Calculated properties

At the DFT-HSE06 level, chalcopyrite AgAlS2 (-1.2% biaxial strain parallel to (110)) shows a calculated direct gap E_g,dir of 3.223 eV, a strain energy per atom of 2.072 meV atom⁻¹ and an average in-plane stress (tensile positive) of -1.266 GPa. In the lab, unstrained AgAlS2 (I-42d) shows a band gap of 3.19 eV (single crystal, 300 K, thermoreflectance). According to vdW-DF2, orthorhombic AlAs4B2Ga (space group Amm2, no. 38) has a formation energy per atom of 0.0 eV/atom. At the Tersoff (force field) level, 8H-SiC (space group P63mc) (-3% uniaxial strain along [1-100]) shows a strain energy per atom of 13.30 meV atom⁻¹ and a uniaxial normal stress (compression negative) of -13.67 GPa. At the r2SCAN+D3(BJ)-ATM level, MgY2SiN4 (space group I-42m) shows a calculated E_gap of 1.7 eV. According to DFT-r2SCAN, trigonal scandium aluminum fluoride (Sc2AlF9) (space group P-3m1, no. 164) (-1.6% biaxial strain parallel to (0001)) has a strain energy per atom of 2.813 meV atom⁻¹ and an average in-plane stress (tensile positive) of -1.928 GPa. According to DFT-HSE06, AlTeS (space group Cmcm) (at 4.5 GPa) has a DOS within ~0.2 eV of E_F of 0.028 states/eV per atom. At the DFT-r2SCAN level, orthorhombic intermetallic Mg2CuAl (space group Amm2, no. 38) shows a volume of 17 Å³/atom. According to DFT-PBEsol, W4Ti2C3Si3 (space group P3m1) has a lowest optical-branch frequency at the BZ center (negative for an imaginary mode) of 51.16 cm⁻¹, a phonon resistivity ρ_ph perpendicular to c at T = 300 K of 48.39 uOhm cm, a 300 K lattice-scattering resistivity along c of 1054 uOhm cm, an electron-phonon coupling constant λ of 0.522 and an electronic MFP λ_e (T = 300 K) of 3.105 nm. According to DFT-PBEsol, MgHgBeS3 (space group Imm2) (-3% biaxial strain in the (001) plane) has a lowest optical-branch frequency at the BZ center (negative for an imaginary mode) of 29.52 cm⁻¹. At the DFT-r2SCAN level, orthorhombic intermetallic W2PtAg (space group Amm2, no. 38) shows a volume of 16 Å³/atom. At the DFT-HSE06 level, orthorhombic intermetallic Ir4Ni (space group Immm, no. 71) shows a θ_D^el of 432.9 K. At the PET-MAD-S 1.6 (machine-learned potential) level, rhombohedral cesium zinc antimonide (Cs4ZnSb2) (space group R-3m, no. 166) (remark: without LO-TO splitting) shows a highest Γ-point phonon frequency of 288 cm⁻¹.